r2SCAN, with HSE06's ε∞ gives monoclinic Gd2O3 [C2/m] a top of the phonon spectrum at Γ with the LO–TO correction applied of 616 1/cm and a static birefringence Δn(0) of 1.26.

r2SCAN gives CoZnGa [P4/nmm, #129] a mass per unit volume of 8.47 g cm⁻³, a signed distance to the hull of all other phases (positive above) of 116 meV per atom, a cohesive energy of 3.04 eV atom⁻¹ and a density of states at the Fermi energy of 0.39 per eV per atom.

r2SCAN predicts that Sc3Co2Si3 [Cmcm, #63] (remark: the magnetic order is undecided) has a maximum local magnetic moment of 0.85 Bohr magnetons, a magnetic polarization J of 0.00 T, a spin polarization ratio at the Fermi energy (absolute value) of 0.00 % and a FM stabilisation energy against the most favourable competing order of -4 meV per magnetic atom.

HSE06 predicts that aluminum telluride [Cc, #9] has a calculated energy gap of 2.08 eV. As measured, Al2Te3 (phase not stated) has a band gap of 2.5 eV.

r2SCAN+U predicts that α-Fe2O3 [R-3c] has a volume of 10.1 Å³ per atom. Experiment gives it a volume of 10.04 Å³/atom (diffraction).

r2SCAN gives a PbBAsO5(2-1-11) slab [P31, #144] a specific surface energy of 0.57 J/m^2.

HSE06 gives CdIn3AsTe4 [P1, #1] a smallest vertical energy difference, up to 5 eV, between the electron band and the next band near the conduction band edge in HSE06 of 2.02 eV.

HSE06 gives indium sulfide [R-3c, #167] a smallest vertical energy difference, up to 5 eV, between the electron band and the next band near the conduction band edge in HSE06 of 1.74 eV.